Simulation summary

Crystal & Symmetry & System & Method & Remark & Result & experimental value \\
\hline
ordered Ta0.5Nb2.5Ru & I4/mmm, No. 139 & - & HISS & - & calculated band gap 0.0 eV & - \\
BaHfAs2O8 & P-3, No. 147 & - & DFT-PBEsol & - & bulk modulus 33 GPa & - \\
MgLaScCd & F-43m, No. 216 & +1% uniaxial strain along [100] & DFT-HSE06 & - & volume 27 Å³/atom & - \\
CuYGe & P63mc & on the lattice of CuYSn & HISS & - & density of states within about 0.2 eV of the Fermi level 0.086 states/eV per atom & - \\
Hf3FeAl4 & P4/mmm & - & vdW-DF-C09 & - & density of states within about 0.2 eV of the Fermi level 0.708 states/eV per atom & - \\
Pb2HfOS3 & Immm, No. 71 & - & DD-r2SCANH & - & calculated smallest direct gap 2.020 eV & - \\
CaAl2Se4 & I422 & - & DFT-HSE06 & - & calculated smallest direct gap 3.838 eV & - \\
ScInN2 & I41/amd & - & DFT-PBEsol & - & bulk modulus 195 GPa & - \\
MgHg4S4Se & R3m & +0.8% biaxial strain in the (0001) plane & DFT-HSE06 & - & calculated band gap 0.7 eV & - \\
Ta3Ir5 & Amm2 & - & MS2 & doubtful: it includes the strain energy of another functional's geometry & energy of formation -0.6 eV/atom & - \\
PbCd3Zn2Se6 & Cm, No. 8 & - & r2SCAN+SOC & - & energy of formation -0.7 eV/atom & - \\
Ti2RhC & P6_3/mmc, No. 194 & on the lattice of V2RhC & HSEsol+SOC & - & density of states within about 0.2 eV of the Fermi level 0.297 states/eV per atom & - \\
Mn3ZnO4 & P-43m, No. 215 & - & DFT-PBEsol & not the ground state & net moment 1.9 μB/atom & - \\
CoNi2Ga3 & P4/mmm & at 6 GPa & DFT-r2SCAN & without LO-TO splitting & top optical phonon 254 cm-1 & - \\
K2H2S & C2/c, No. 15 & - & DFT (LDA) & - & lowest optical phonon at the zone centre (negative if imaginary) -41.46 cm⁻¹ & - \\
ordered Ti2.5Hf0.5Sb & P-4m2, No. 115 & - & DFT-r2SCAN & doubtful: the average over energy may be far from the value at the Fermi level itself, and can even change the other way & density of states within about 0.2 eV of the Fermi level 1.529 states/eV per atom & - \\
Ta2MoN3 & R32, No. 155 & -1% uniaxial strain along [0001] & DFT-HSE06 & without LO-TO splitting & top optical phonon 603 cm-1 & - \\
Ca3GeO5 & P-43m, No. 215 & - & DFT-r2SCAN & - & volume 14 Å³/atom & - \\
ordered Sn0.5Si1.5GeN4 & Pm, No. 6 & - & r2SCAN+D3(BJ)-ATM & doubtful: it includes the strain energy of another functional's geometry & energy of mixing from SnSi5N8 and SnGe5N8 in the Pm structure 16.40 meV/atom & - \\
MnP-type ZrTe & - & - & DFT-PBEsol & - & volume 24 Å³/atom & volume = 24.20 Å³/atom (293 K, diffraction) \\
kesterite Cu2ZnSnSe4 & - & - & B3PW91 & - & calculated smallest direct gap 1.018 eV & band gap = 1.05 eV (single crystal, electrolyte electroreflectance) \\
K2HgSe & Fm-3m, No. 225 & - & WC & - & volume 30 Å³/atom & - \\
BaCaNb2B8 & Immm & - & optB88-vdW & - & density of states within about 0.4 eV of the Fermi level 0.273 states/eV per atom & - \\
HfAg5 & P4/mmm, No. 123 & - & DFT (LDA) & - & energy of formation 0.0 eV/atom & - \\